Task: estimate the PET-OMat-S (machine-learned potential) result for Pd10SeS in P-1.
Answer: Debye characteristic temperature from elastic data 243.3 K

Task: estimate the DFT (PBEsol) result for InGa2As2Sb in Cm.
Answer: Debye characteristic temperature from elastic data 269.1 K

Task: estimate the HSE06 hybrid DFT result for NiSi in Pmmn.
Answer: Debye characteristic temperature from elastic data 553.8 K
When NiSi (Pnma) is measured, the Debye temperature is 497 K (single crystal, calorimetric, T^3 term of the low-temperature specific heat).

Q: What does SevenNet-0 (machine-learned potential) give for Mn4Fe8CoNi in C2?
A: The Debye characteristic temperature from elastic data is 444.8 K.

Q: What does DFT (PBEsol) give for Mg2Zn3Al2 in C2/m?
A: The Debye characteristic temperature from elastic data is 314.4 K.

Task: estimate the DFT (PBEsol) result for RhPt3 in Fmmm.
Answer: Debye characteristic temperature from elastic data 305.7 K

Q: What does r2SCAN meta-GGA give for Cu2HgSiS4 in I-42m?
A: The Debye characteristic temperature from elastic data is 300.9 K.

Q: What does DFT (PBEsol) give for BaBePH in P3m1?
A: The Debye characteristic temperature from elastic data is 422.6 K.